First-principles data

1. trigonal MoVC (No. 156), using the TaVC cell parameters: PBEsol electrical resistivity at 300 K 13 μΩ-cm
2. tetragonal HfVB2 (No. 123): r2SCAN electrical resistivity at 300 K 10 μΩ-cm
3. hexagonal WTiC2 (No. 187): r2SCAN electrical resistivity at 300 K 76 μΩ-cm
4. hexagonal close-packed zirconium, 6 GPa: PBEsol electrical resistivity at 300 K 47 μΩ-cm; vs experiment: Zr (P63/mmc) at ambient pressure: resistivity 41 μΩ cm (293 K, soft)
5. IrAgCu2 (P3m1): PBEsol electrical resistivity at 300 K 10 μΩ-cm
6. V (Im-3m): PBEsol electrical resistivity at 300 K 25 μΩ-cm; vs experiment: resistivity 19.6 μΩ cm (bcc, 293 K)
7. C15 ZrMo2 (No. 227): PBEsol electrical resistivity at 300 K 13 μΩ-cm
8. orthorhombic OsB2 (Pmmn), +1.2% biaxial strain in the (010) plane: PBEsol electrical resistivity at 300 K 26 μΩ-cm; vs experiment: unstrained OsB2 (orthorhombic, Pmmn): resistivity 36 μΩ cm (ceramic, 300 K, four-probe ac resistivity)
9. IrO2 (P42/mnm): PBEsol electrical resistivity at 300 K 8 μΩ-cm; vs experiment: resistivity 49 μΩ cm (rutile, 300 K)
10. anti-CdI2-type Ti2O (P-3m1): PBEsol electrical resistivity at 300 K 23 μΩ-cm
11. D022 tantalum trialuminide: PBEsol (remark: doubtful) electrical resistivity at 300 K 24 μΩ-cm; vs experiment: resistivity 141.9 μΩ cm
12. Pt (Fm-3m), +3% uniaxial strain along [110]: r2SCAN electrical resistivity at 300 K 10 μΩ-cm; vs experiment: unstrained Pt (face-centered cubic, Fm-3m): resistivity 10.6 μΩ cm